Simulation summary

Task: estimate the DFT-PBEsol result for an atomically thin sheet of ordered W0.5Mo0.5S2 (biaxial in-plane strain ε = +1.5%).
Answer: ionization energy 5.8 eV

Q: What does DFT (LDA) give for Y6ScGaN8 (space group C2/m, #12)?
A: The average Ga-site bond length (6 nearest neighbors) is 2.283 Å.

Task: estimate the DFT-PBEsol result for Ti5Ge3 (space group P63/mcm, #193) (+3% [0001] uniaxial strain, lateral dimensions fixed).
Answer: mean distance to the closest neighbouring atom 2.587 Å, shortest center-to-vertex distance in the Ge coordination polyhedron 2.566 Å and largest Ge–ligand distance in the first coordination shell 3.126 Å

Q: What does WC give for Al4HfZrC5 (space group R3m, #160) (remark: doubtful: it includes the strain energy of another functional's geometry)?
A: The formation energy is -0.4 eV/atom.

Task: estimate the PET-OMat-S (machine-learned potential) result for CdSnSe2 (space group R-3m) (on the lattice of PbSnSe2) (remark: without LO-TO splitting).
Answer: highest optical phonon frequency at Γ 122 1/cm

Q: What does rev-vdW-DF2 give for PbSi5C3Ge3 (space group P3m1, #156) (under an applied pressure of 4 GPa)?
A: The average volume per atom is 15 A^3/atom.

Experimentally, Mo (Im-3m) has a C44 of 108 GPa (single crystal).
Task: estimate the DFT-PBEsol result for body-centered cubic Mo.
Answer: stiffness matrix element C44 105.8 GPa

Q: What does SevenNet-l3i5 (machine-learned potential) give for KBe2BO3H2 (space group R32, #155)?
A: The wavenumber of the lowest-lying optical phonon at the Brillouin zone centre (negative if imaginary) is 76.55 1/cm.

Q: What does CHGNet 0.3.0 (machine-learned potential) give for Si2CGe (space group P3m1, #156) ([0001] axis strained uniaxially by -2.25%) (remark: doubtful: it relaxed to a cell whose proportions differ from the given one's by over 8%)?
A: The strain energy Es is 2.861 meV per atom and the applied uniaxial stress (σ > 0 for tension) is -3.041 GPa.

Task: estimate the DFT-PBE result for RbGa3 (space group I-4m2, #119) ((100) in-plane biaxial strain of +1.2%).
Answer: ε⊥ (normal to the (100) plane) -0.982 %

Q: What does BLYP give for Ti3WIrCu5 (space group Amm2) (at 8 GPa)?
A: The average volume per atom is 14 A^3/atom.

Task: estimate the HSE06@PBE result for Na3BaLuSe4 (space group P-43m, #215) (+1.5% [001] uniaxial strain, lateral dimensions fixed).
Answer: calculated electronic band gap 3.2 eV

Task: estimate the DFT-PBEsol result for La2Co2I (space group P-6m2, #187).
Answer: formation energy -0.7 eV/atom

Q: What does DFT-PBE give for rhombohedral Al4C3 ((0001) in-plane biaxial strain of +4.5%)?
A: The wavenumber of the lowest-lying optical phonon at the Brillouin zone centre (negative if imaginary) is 169.6 1/cm.

Task: estimate the DFT-r2SCAN result for CsRbCrO3 (space group Cmce, #64).
Answer: largest atomic spin magnetic moment 1.750 μB

As measured, unstrained C (diamond, Fd-3m) has a smallest direct gap of 7.3 eV (Γ25'v to Γ15c).
Q: What does DFT-PBEsol give for BC8 C ((110) in-plane biaxial strain of +1.2%)?
A: The calculated direct gap Eg,dir is 2.312 eV.

Q: What does DFT-r2SCAN give for WTiO4 (space group Pmmm)?
A: The formation energy is -2.6 eV/atom.

In the lab, Rb2KFeF6 (Fm-3m) shows a volume of 17.44 Å³/atom (293 K, diffraction).
Q: What does CHGNet 0.3.0 (machine-learned potential) give for elpasolite Rb2KFeF6?
A: The average volume per atom is 18 A^3/atom.

Q: What does revPBE give for Li4AuInSn2 (space group R-3m, #166) (remark: doubtful: it includes the strain energy of another functional's geometry)?
A: The formation energy is -0.4 eV/atom.

Task: estimate the PBE+D3(BJ)-ATM result for ordered AlP0.5As0.5 (space group P3m1, #156).
Answer: average high-frequency dielectric constant 8.737 and n_avg (long-wavelength limit, mean over directions) 2.956

Q: What does DFT-PBE give for Sc2TaNbO8 (space group C2, #5) (using the Y2TaNbO8 cell parameters)?
A: The mean distance to the closest neighbouring atom is 1.970 Å and the average Sc-site bond length (8 nearest neighbors) is 2.365 Å.

Q: What does DFT-PBEsol give for ScBi2GaO6 (space group R-3, #148) ((0001) in-plane biaxial strain of -1%) (remark: doubtful)?
A: The mh* (harmonic average over directions) is 1.611 m_e.

Q: What does PBE0 give for ordered Si0.5Ge0.25Sn0.25 (space group Pmm2, #25) (under biaxial strain of -2.4% in the (001) plane, other dimensions fixed)?
A: The calculated direct gap Eg,dir is 1.589 eV.

Task: estimate the HSE06@PBE result for an atomically thin sheet of AlIn4GaTe3Se3 (biaxial in-plane strain ε = +1.5%) (remark: doubtful).
Answer: ionization energy 5.8 eV